Simulation summary

| crystal | space group | case | functional | calculated energy band gap [eV] | measured |
|---|---|---|---|---|---|
| KAuSe2 | P4/mbm, #127 | - | evGW0@r²SCAN | 2.15 | - |
| LaSO | Cmce, #64 | +2.4% shear strain between [100] and [001] | PBEsol | 1.37 | unstrained LaSO (Cmce): band gap 2.56 eV (powder, diffuse reflectance) |